Simulation summary

HSE06@PBE gives GeBi2Sb2S7 (P3m1) a theoretical smallest direct gap of 0.956 eV.
DFT-PBE gives LiZnNbO4 (P4122) (+0.5% biaxial strain in the (100) plane) a theoretical smallest direct gap of 3.034 eV.
optB88-vdW gives Li5NCl2 (#166) a theoretical smallest direct gap of 2.124 eV.
DFT (LDA) gives O1-nickel dioxide (#164) (biaxially strained by +1% in the (0001) plane) a theoretical smallest direct gap of 0.893 eV.
rev-vdW-DF2 gives W4SeTe7 (P3m1) a theoretical smallest direct gap of 0.665 eV.
Measurements on SiO2 (P42/mnm) find an optical gap of 8.75 eV (single crystal, 290 K, optical absorption threshold). r2SCANh predicts that alpha-quartz silica has a theoretical smallest direct gap of 7.686 eV.
HSE06@PBE predicts that LiBaB3S6 (Cc) (+3% biaxial strain in the (001) plane) has a theoretical smallest direct gap of 4.003 eV.
r2SCAN+rVV10 gives ZrHf3S6Se2 (#6) (biaxially strained by +4.5% in the (001) plane) a theoretical smallest direct gap of 1.084 eV.
Experiment gives C (Fd-3m) a smallest direct gap of 7.2 eV (diamond, 298 K). DFT-HSE06 gives cubic diamond (carbon) a theoretical smallest direct gap of 6.975 eV.
In experiments on BN (hexagonal (h-BN), P63/mmc), the smallest direct gap is 6.4 eV (film, 300 K, photocurrent spectroscopy). DFT-HSE06 gives boron nitride (#187) (biaxially strained by +2% in the (0001) plane) a theoretical smallest direct gap of 5.651 eV.
When In0.5Ga0.5N (alloy, wurtzite, P63mc) is measured, the band gap is 1.75 eV (film, 295 K, optical absorption). DFT-PBEsol predicts that InGaN2 (#166) has a theoretical smallest direct gap of 0.445 eV.
B3LYP gives TiBi2MgO6 (#148) (+3% equibiaxial strain in (0001), other strain components zero) a theoretical smallest direct gap of 4.292 eV.
DFT-HSE06 predicts that Sc2Ge2Te5 (P-3m1) (+1.6% biaxial strain in the (0001) plane, other dimensions held) has a theoretical smallest direct gap of 1.114 eV.
WC gives SiGe2N4 (#11) a theoretical smallest direct gap of 2.905 eV.
In the lab, GaP (F-43m) shows a smallest direct gap of 2.78 eV (298 K, at zone centre). DFT-PBE predicts that zinc-blende GaP (F-43m) has a theoretical smallest direct gap of 1.586 eV.
HSE06@PBE gives CdPbSe2 (#8) a theoretical smallest direct gap of 1.793 eV.